Calculated properties

At the optB88-vdW level, P substituting for S in Ta5AuS (F-43m) (1 in 4) shows a density of states within about 0.4 eV of the Fermi level of 0.601 states/eV per atom.
At the GGA-PBEsol level, Ti incorporated on the Hf sublattice in Hf<sub>2</sub>CN (R-3m) (Ti doping level: 7.14%) shows a density of states within about 0.4 eV of the Fermi level of 0.233 states/eV per atom.
According to AM05, Ti<sub>2</sub>NaO<sub>4</sub> (Fd-3m) has a density of states within about 0.4 eV of the Fermi level of 0.331 states/eV per atom.
At the r²SCAN level, Fe substituting for Ni in PdNiSi (P31m) (1 in 9) shows a density of states within about 0.4 eV of the Fermi level of 0.295 states/eV per atom, a spin polarisation near the Fermi level of -16.57 %, a net spin moment of the cell of 2.11 μB and a largest spin moment on one atom of 1.960 μB.
At the r²SCAN level, As incorporated on the Si sublattice (next to 1 C) in CSi<sub>2</sub> (C2/m) (As doping level: 12.5%) shows a density of states within about 0.4 eV of the Fermi level of 0.202 states/eV per atom.
At the PBE+D3(BJ) level, Bi<sub>3</sub>Se<sub>4</sub> (R-3m) (remark: doubtful) shows a density of states within about 0.4 eV of the Fermi level of 0.351 states/eV per atom.
According to r²SCAN, zinc-blende gallium bismuthide has a density of states within about 0.4 eV of the Fermi level of 0.088 states/eV per atom.
According to LDA, the neutral O vacancy (next to 4 Y) in pyrochlore yttrium ruthenate (supercell of 44 atoms) has a density of states within about 0.4 eV of the Fermi level of 0.702 states/eV per atom and a spin polarisation near the Fermi level of -2.46 %.
At the LDA level, the neutral Ti vacancy (site 3 of 3) in IrTi<sub>3</sub>Si<sub>4</sub> (Pmc2<sub>1</sub>) (supercell of 32 atoms) shows a density of states within about 0.4 eV of the Fermi level of 0.571 states/eV per atom.
At the LDA level, W<sub>6</sub>Ti (Fmmm) shows a density of states within about 0.4 eV of the Fermi level of 0.625 states/eV per atom.
At the AM05 level, Ge<sub>2</sub>Sn (P3m1) (remark: doubtful) shows a density of states within about 0.4 eV of the Fermi level of 0.084 states/eV per atom.
At the r²SCAN level, the neutral Zn vacancy (4-fold site) in Zn<sub>2</sub>CaAsSb (P3m1) (supercell of 30 atoms) shows a density of states within about 0.4 eV of the Fermi level of 0.162 states/eV per atom.
In the lab, Co (cubic close-packed (fcc), nanocrystalline, Fm-3m) shows an ordered moment of 1.8 μB (film, 21.6 nm, for Co, 300 K, SQUID magnetometry). According to GGA-PBEsol, beta-cobalt has a density of states within about 0.4 eV of the Fermi level of 1.069 states/eV per atom, a spin polarisation near the Fermi level of -68.12 % and a largest spin moment on one atom of 1.688 μB.
At the PBE+D3(BJ) level, Sb incorporated on the S sublattice in WNbS<sub>2</sub>Se<sub>2</sub> (P-6m2) (Sb doping level: 12.5%) shows a density of states within about 0.4 eV of the Fermi level of 0.405 states/eV per atom.
At the optB88-vdW level, Ag3Au3In2 (Pmm2) shows a density of states within about 0.4 eV of the Fermi level of 0.289 states/eV per atom.
At the AM05 level, a neutral Sn vacancy (8-fold site) in Ni7Sn4 (P-6m2) (33-atom cell) shows a density of states within about 0.4 eV of the Fermi level of 0.659 states/eV per atom.
At the LAK level, Ga incorporated on the Ge sublattice in ordered WGe<sub>0.5</sub>Si<sub>1.5</sub> (Cm) (Ga doping level: 25%) shows a density of states within about 0.4 eV of the Fermi level of 0.185 states/eV per atom.
According to r²SCAN, MoNiP<sub>2</sub> (P6<sub>3</sub>/mmc) has a density of states within about 0.4 eV of the Fermi level of 0.293 states/eV per atom.
According to vdW-DF, AlScAs<sub>2</sub> (R-3m) has a density of states within about 0.4 eV of the Fermi level of 0.192 states/eV per atom.
At the LDA level, Sb incorporated on the S sublattice in iron(II) sulfide (P4/nmm) (Sb doping level: 6.25%) shows a density of states within about 0.4 eV of the Fermi level of 0.666 states/eV per atom.
According to vdW-DF2, Bi substituting for W in NbW2MoSe8 (P-6m2) (25% Bi) has a density of states within about 0.4 eV of the Fermi level of 0.312 states/eV per atom.
At the GGA-PBE level, Bi<sub>2</sub>SnMg (R3m) shows a density of states within about 0.4 eV of the Fermi level of 0.261 states/eV per atom.
At the GGA-PBEsol level, neutral Ni on the P site (site 1 of 2) in Ni<sub>4</sub>ZrSrP<sub>4</sub> (C2/m) (supercell of 30 atoms) shows a density of states within about 0.4 eV of the Fermi level of 0.474 states/eV per atom.
According to GFN1-xTB (tight binding), NbSSe (P-6m2) has a density of states within about 0.4 eV of the Fermi level of 1.046 states/eV per atom.
According to r²SCAN, neutral Hf on the Ti site (site 2 of 2) in TaTi<sub>2</sub>HfSi<sub>8</sub> (Pm) (supercell of 24 atoms) has a density of states within about 0.4 eV of the Fermi level of 0.327 states/eV per atom.
At the GGA-PBEsol level, ordered Hf<sub>0.5</sub>Ti<sub>0.5</sub>MoSi<sub>2</sub> (C2/m) shows a density of states within about 0.4 eV of the Fermi level of 0.397 states/eV per atom.
According to GGA-PBEsol, Cd incorporated on the In sublattice in copper indium diselenide (R3m) (1 out of 7) has a density of states within about 0.4 eV of the Fermi level of 0.144 states/eV per atom.
According to r2SCAN+D3(BJ), SnCu<sub>3</sub> (P6<sub>3</sub>/mmc) has a density of states within about 0.4 eV of the Fermi level of 0.253 states/eV per atom.
According to r²SCAN, Mn substituting for W in ThWB4 (Cmmm) (1 in 4) has a density of states within about 0.4 eV of the Fermi level of 0.261 states/eV per atom, a spin polarisation near the Fermi level of 23.97 %, a net spin moment of the cell of 3.149 μB and a largest spin moment on one atom of 3.146 μB.
At the TPSS level, the neutral Al vacancy (next to 12 Al) in Al<sub>3</sub>Ag (P4/mmm) (-1% biaxial strain in the (001) plane, 32-atom supercell) (remark: doubtful: the k-mesh, or the interpolation on it, may be too coarse) shows a density of states within about 0.4 eV of the Fermi level of 0.362 states/eV per atom.
At the GGA-PBEsol level, B incorporated on the C sublattice in LiC<sub>6</sub> (P6/mmm) (B doping level: 8.33%) shows a density of states within about 0.4 eV of the Fermi level of 0.114 states/eV per atom.
According to LDA, Fe incorporated on the Ir sublattice in iridium oxide (P4<sub>2</sub>/mnm) (1 out of 8) has a density of states within about 0.4 eV of the Fermi level of 0.505 states/eV per atom, a spin polarisation near the Fermi level of -4.67 %, a net spin moment of the cell of 0.901 μB and a largest spin moment on one atom of 0.890 μB.